With revTPSS, we obtain for FeBa2H6 (Fm-3m) a hole conductivity effective mass (directional harmonic mean) of 7.399 m0. With SevenNet-0 (machine-learned potential), we obtain for AgNa3Cl3Br (Pm-3m) an atomic volume of 24 Å^3/atom. Experimentally, LiKSO4 (P63) has a volume of 14.12 Å³/atom (diffraction). Calculations on LiKSO4 (F-43m) with PBEsol yield an atomic volume of 16 Å^3/atom. With SevenNet-0 (machine-learned potential), we obtain for Ga3AlCo6Sr2 (P-6m2) an isotropic shear modulus μ (Hill approximation) of 52.53 GPa, a Young's modulus (Voigt–Reuss–Hill average) of 136.1 GPa, an ω_max(Γ) of the simulation cell of 385.4 cm^-1, an E_mix (ref. SrCo3Ga2 and SrCo3Al2, both P6/mmm) of -1.323 meV/atom, a νH of 0.295 and a longitudinal wave speed cL in a polycrystal of 5.226 km s⁻¹. Measurements on Nb3Ir (Pm-3n) find a density of 11.52 g/cm³ and a = 5.131 Å (A15, 298 K). Calculations on Nb3Ir (Pm-3n) with r2SCAN yield a density ρ of 11.46 g/cm^3, a mean NN distance of 2.650 Å, an a of 5.148 Å and an average nearest-neighbor distance around Ir (CN = 12) of 2.878 Å. Calculations on BaPdCdGa (R3m) (+2% uniaxial strain along [0001], other dimensions held) with r2SCAN yield a lowest zone-center optical phonon frequency (negative if imaginary) of 59.12 cm^-1. Calculations on YSeO3F (P21/m) (uniaxial strain ∥ [100]: +0.75%) with PBEsol yield a total (electronic + ionic) dielectric constant of 8. Calculations on PdZr2Si2 (Immm) with PET-OMat-S (machine-learned potential) yield an atomic volume of 17 Å^3/atom. Calculations on Zn2Cd3MgSe6 (P3m1) with PBEsol+D3 yield a calculated lowest direct bandgap of 0.718 eV. With r2SCAN, we obtain for Ge2SiC (Pmm2) (+1.5% biaxial strain in the (001) plane) (remark: doubtful: the k-mesh, or the interpolation on it, may be too coarse) a longest Si–neighbour distance in the first coordination sphere of 1.913 Å and a strain component in the direction normal to (001) of -1.017 %. Measurements on unstrained Mg2EuAs2 (P-3m1) find a = 4.393, c = 7.321 Å (X-ray diffraction). With PBEsol, we obtain for Mg2EuAs2 (P-3m1) (-0.5% biaxial strain in the (0001) plane) an a of 4.340 Å, a lattice parameter c of 7.122 Å, a density ρ of 5.009 g/cm^3, a mean NN distance of 2.726 Å, a shortest As nearest-neighbour distance of 2.639 Å and a longest As–neighbour distance in the first coordination sphere of 2.728 Å. With HSE06, we obtain for Co4MoTi5 (P4/mmm) ((110)-plane biaxial strain: +0.75%) an atomic volume of 13 Å^3/atom.